First-principles data

Compound & Symmetry & System & experiment & Theory & Remark & Result \\
\hline
chalcopyrite LISe (110) surface & - & thickness t = 8.4 Å & - & PBEsol+D3(BJ) & doubtful: it includes the strain energy of another functional's geometry & surface energy 0.69 J/m² \\
AgW₂ (11-20) surface & P-3m1 & thickness t = 11.6 Å & - & EAM (force field) & - & surface energy 1.72 J/m² \\
NbTa₃Hf₂C₆ & Pm & B dopant on a C site (site 2 of 6), 1 out of 12 & - & r²SCAN & - & D(E) averaged from about 0.4 eV below to about 0.4 eV above E_F 0.260 states/eV per atom \\
Nb₂Zr₂Sr₂BaO₁₂ & R3m & - & - & LDA & - & CBM effective mass 0.57 m₀ \\
ordered PbSe₀.₅Te₀.₅ (100) surface & C2/m & thickness t = 7.2 Å & - & PBEsol & - & surface energy 0.45 J/m² \\
SnGeSi₄O₁₂ & C2 & - & - & MACE-MPA-0 (machine-learned potential) & - & B_0 34 GPa \\
ordered PdGe₀.₅Si₀.₅ & Pmn2₁ & - & - & PET-OMat-S (machine-learned potential) & - & lowest ω_opt(Γ) (< 0 if imaginary) 82.75 cm^-1 \\
zinc-blende CdSe & F-43m & (110) surface, 8.6 Å film & CdSe (hexagonal, P63mc): electron affinity 4.95 eV & PBEsol & - & electron affinity 4.36 eV \\
chalcopyrite magnesium silicon nitride (110) surface & - & thickness t = 4.9 Å & - & TPSS & doubtful: it includes the strain energy of another functional's geometry & surface energy 2.10 J/m² \\
monoclinic disilver carbonate (001) surface & - & thickness t = 4.9 Å & - & PBEsol & - & calculated direct gap E_g,dir 1.983 eV \\
C49 TiSi2 & Cmcm & (001) surface, 9.0 Å film & - & PBE & - & mean nearest-neighbour distance 2.483 angstrom; film thickness t from the outermost nuclear positions 7.415 angstrom; separation of the closest pair of atoms 2.375 angstrom \\
CsCl-type AgSc (110) surface & - & thickness t = 12.0 Å & - & PBEsol & - & surface energy 1.28 J/m² \\
Te3Se5 & Pm-3m & - & - & LAK & - & D(E) averaged from about 0.4 eV below to about 0.4 eV above E_F 0.557 states/eV per atom \\
InGa3Al2N6 & P3m1 & neutral N vacancy (site 4 of 6), 36-atom cell & - & PBEsol & - & calculated widest DOS gap near the Fermi level E_F 1.058 eV; calculated energy gap between occupied and unoccupied states 0.000 eV \\
rock-salt muriate of potash & - & Rb dopant on a K site, 1 out of 16 & - & PBE+D3(BJ) & - & ΔE_sub 0.08 eV \\
ScAlN2 & P4/mmm & - & - & PBEsol & - & average volume per atom 9.9 Å³/atom \\
Ti3Ni & Pm-3m & - & - & PBE & - & calculated E_gap 0.00 eV \\
ordered AlP₀.₆As₀.₄ (100) surface & Imm2 & thickness t = 5.9 Å & - & HSEsol & - & calculated E_gap 0.88 eV \\
chalcopyrite CuAlS2 & I-42d & - & - & PBE & - & ΔH_f -0.82 eV atom⁻¹ \\
Zn₂PI & R3m & 2D form, thickness 1 layer & - & r2SCAN+D3(BJ) & doubtful & electron affinity 2.43 eV \\
SnPbBr₂I₂ & R3m & neutral Br on the I site (next to 3 Sn), 24 atoms per supercell & - & PBE0@PBE & - & calculated widest DOS gap near the Fermi level E_F 3.457 eV; calculated energy gap between occupied and unoccupied states 3.457 eV \\
MoSTe & - & P dopant on a S site in a sheet, P doping level: 14.3% & - & SCAN & - & total magnetic moment per cell 1 μ_B; largest local magnetic moment (spin contribution) 0.179 μ_B \\
ordered In₀.₇₅Al₀.₂₅N & Pm & neutral In on the Al site, 32 atoms per supercell & - & PBE0@PBE & - & calculated widest DOS gap near the Fermi level E_F 1.891 eV; calculated energy gap between occupied and unoccupied states 1.891 eV \\
zinc-blende ZnSe & F-43m & - & volume 22.55 Å³/atom (diffraction) & PBEsol & - & average volume per atom 22.4 Å³/atom \\